First-principles data

Task: estimate the r2SCAN+rVV10 with HSE06 band edges result for Cu in an interstitial position in As2SO6 (space group P21212, orthorhombic).
Answer: E(+2/+1) - E_VBM 1.30 eV, E_CBM - E(+2/+1) 4.49 eV, E(+1/0) - E_VBM 3.21 eV, E_CBM - E(+1/0) 2.59 eV, E(0/-1) - E_VBM 3.48 eV and E_CBM - E(0/-1) 2.31 eV

Task: estimate the r2SCAN with HSE06 band edges result for the O self-interstitial in Mg4Sb2O9 (space group P-3c1, trigonal) (in the growth that favours it most).
Answer: formation energy ΔEf with the Fermi level at the center of the bandgap 3.38 eV

Task: estimate the r2SCAN with HSE06 band edges result for Br on S's site in FeSbS (space group P21/c).
Answer: emission bandwidth at 300 K for hole capture by a center of charge 0 0.22 eV

Q: What does r2SCAN+rVV10 give for Sn2Cu5Te7 (space group C2, monoclinic)?
A: The shortest Cu–Te distance is 2.54 angstrom and the shortest Sn–Te distance is 2.78 angstrom.

Task: estimate the r2SCAN+rVV10 result for Bi2Ca(021) (space group Cmcm, orthorhombic) (Bi-terminated, with Bi and Ca beneath).
Answer: change in distance of the outermost Bi atoms from the slab midplane on relaxation -0.06 angstrom

Q: What does r2SCAN+rVV10 with HSE06 band edges give for N at the S position in ordered ZrSe0.5S1.5 (space group C2/m, monoclinic) (site 4i at 0.37 0 0.05)?
A: The E(0/-1) - E_VBM is 0.01 eV and the E_CBM - E(0/-1) is 1.33 eV.

Task: estimate the hybrid DFT (HSE06) result for the (10-17) surface of SrCaSe2 (space group R-3m) (ending in half a plane of Sr over Se, from the bulk band edges).
Answer: electron affinity (EA) 1.67 eV

Q: What does DFT (r2SCAN) give for M'-type thulium orthotantalate(11-1) (O-terminated, with 2 O beneath)?
A: The change in distance of the outermost O atoms from the slab midplane on relaxation is 0.11 angstrom.

Task: estimate the r2SCAN+U result for AlMnF5(001) (space group Cmcm, orthorhombic) (terminated by a half-occupied layer of Mn, with 2 F beneath).
Answer: sphere-integrated magnetisation of the outermost manganese atoms 4.09 μ_B

Task: estimate the r2SCAN+rVV10 result for the (10-10) surface of wurtzite CuI (space group P63mc) (ending in CuI over CuI).
Answer: surface formation energy 0.26 J/m²

Task: estimate the r2SCAN with HSE06 band edges result for N at the Se position in Be2ZnSe3 (space group Cc, monoclinic) (site 4a at 0.13 0.26 0.87, in the growth that favours it most).
Answer: formation energy ΔEf with the Fermi level at the center of the bandgap 1.33 eV

Q: What does r2SCAN with HSE06 band edges give for Sb on Ge's site in Ag8GeS6 (space group Pna21) (in the growth that favours it most)?
A: The formation energy at the VBM for charge state +1 is -0.47 eV.

Q: What does DFT (r2SCAN) give for half-Heusler RuNbSb(100) (space group F-43m, cubic) (terminated by a half-occupied layer of Ru, with NbSb beneath, from the bulk band edges)?
A: The ionisation energy is 4.23 eV.

Experimentally, HfTiO4 (orthorhombic alpha-PbO2 type, disordered, Pbcn) has a formation enthalpy of -2034 kJ/mol (powder, 298 K, oxide-melt solution calorimetry with tabulated oxide enthalpies).
Q: What does DFT (r2SCAN) give for ordered Hf0.5Ti0.5O2 (space group P2/c, monoclinic)?
A: The formation enthalpy is -3.55 eV per atom.

Q: What does DFT (r2SCAN) give for WZr2Si2(201) (space group P4/mbm, tetragonal) (Si-terminated, with Zr beneath)?
A: The directionally averaged tensile surface stress is 1.2 N/m.

Q: What does hybrid DFT (HSE06) give for interstitial H in Ag2Al2Se3S (space group C2)?
A: The E(+1/-1) - E_VBM is 1.61 eV and the E_CBM - E(+1/-1) is 0.89 eV.